How well do first-principles methods describe α-RhBi2?

Density
- calculated, DFT (PBE): 11.36 g/cm³
- calculated, r2SCAN meta-GGA: 11.63 g/cm³
- calculated, r²SCAN+rVV10: 11.81 g/cm³
- calculated, DFT (PBEsol): 11.88 g/cm³
- expt.: 11.86 g/cm³ (arsenopyrite, 298 K)
- expt.: 12.06 g/cm³ (α, powder, 293 K, annealed at 250 C, immersion in CCl4)
- expt.: 11.94 g/cm³ (α, X-ray)
- expt.: 11.79 g/cm³ (arsenopyrite, 298 K)

Volume
- calculated, r²SCAN+rVV10: 24.4 Å³/atom
- calculated, DFT (PBE): 25.38 Å³/atom
- calculated, revPBE: 25.73 Å³/atom
- calculated, r2SCAN meta-GGA: 24.79 Å³/atom
- calculated, r²SCAN+D3(BJ)-ATM: 24.46 Å³/atom
- calculated, MACE-MPA-0 (machine-learned potential): 25.36 Å³/atom
- calculated, DFT (PBEsol): 24.19 Å³/atom
- calculated, SevenNet-0 (machine-learned potential): 25.47 Å³/atom
- expt.: 24.14 Å³/atom (diffraction)